Computed values

Formula	Space group	Case	measured	Theory	Remark	Result
cubic InN	F-43m	-	-	r²SCAN+rVV10	-	energy relative to wurtzite 13.04 meV per atom
monoclinic Na<sub>4</sub>NiFe<sub>2</sub>O<sub>6</sub>	C2/m	-	-	PBE+U	-	net magnetization 0.00 μB per atom
Ta2NbWCo12	I4/mmm	+1.6% biaxial strain in the (001) plane	-	PBEsol	-	DOS within ~0.4 eV of E<sub>F</sub> 1.009 states/eV per atom; strain energy E<sub>s</sub> 7.901 meV per atom; direction-averaged in-plane stress σ<sub>ip</sub> (positive for tension) 6.641 GPa
orthorhombic Al<sub>4</sub>PAs<sub>3</sub>	Amm2	+2.25% biaxial strain parallel to (001)	-	PET-OMat-S+D3(BJ) (machine-learned potential)	-	strain energy E<sub>s</sub> 7.392 meV per atom; direction-averaged in-plane stress σ<sub>ip</sub> (positive for tension) 2.349 GPa
ZrTiGe2	Pmmn	-	-	PBEsol	-	heat of formation -0.61 eV per atom
willemite-II Si3N4	I-43d	at 15 GPa	Si3N4 (P63/m) at ambient pressure: highest zone-centre phonon = 1047 cm⁻¹ (Raman)	PBE	without LO-TO splitting	maximum zone-center phonon frequency (no LO-TO splitting) 970 cm⁻¹
WC-type WN	-	under 4 GPa	-	PBE	-	lowest ω<sub>opt</sub>(Γ) (< 0 if imaginary) 464.5 cm⁻¹
orthorhombic Ni<sub>2</sub>ZnGa	Pmm2	under uniaxial strain of +1.5% in the [001] direction	-	PBE	-	d<sub>max</sub> from Ga to its first coordination shell 3.010 angstrom; avg. transverse strain ε<sub>T</sub> -0.684 %